Experimentally, unstrained TiBaO3 (P4mm) has a Poisson's ratio of 0.3 (ceramic, approximate value), a longitudinal speed of sound of 5.5 km/s and a transverse speed of sound of 3160 m/s, or 3.16 km/s (298 K, poled ceramic, constant D). TiBaO₃ [Pm3̄m] (lattice parameters set to BaSnO₃ values) was studied in LDA, where its ν (Hill average) equals 0.192, its polycrystalline longitudinal sound velocity equals 6.374 km/s, its transverse sound velocity vt of the polycrystalline aggregate equals 3.936 km/s and its θD from the mean sound velocity equals 540.5 K.
Y4Sb2O [I4/mmm] was studied in PBE, where its ΔHf equals -1.5 eV atom⁻¹.
Within rVV10, W₃NbSe₈ [P6̄m2] (biaxially strained by +3% in the (0001) plane) is found to have a cell volume per atom of 23 Å^3/atom.
In the lab, unstrained ZnSe (wurtzite, P63mc) shows a band gap of 2.8 eV. hexagonal ZnSe (+3% biaxial (0001) strain at constant perpendicular cell length) was studied in GLLB-SC, where its theoretical Eg equals 1.8 eV.
PbPd₂Gd₂ [P4/mbm] was studied in PBE+U, where its net magnetization equals 2.9 μB per atom.
AlNi₂Co₂Si₇ [Fmm2] was studied in PET-OMat-S (machine-learned potential), where its bulk modulus B0 equals 142 GPa.
In the lab, NbC (Fm-3m) shows a volume of 11.16 Å³/atom (diffraction). Within rev-vdW-DF2, NbC [R3m] is found to have a cell volume per atom of 13 Å^3/atom.
A two-dimensional structure of SnTiS₄ (under an in-plane biaxial strain of -2.4%) was studied in WC, where its density of states within about 0.2 eV of the Fermi energy equals 0.163 states/eV per atom, its strain energy equals 13.40 meV atom⁻¹ and its mean in-plane stress (σxx + σyy)/2 (negative in compression) equals -2.328 N/m.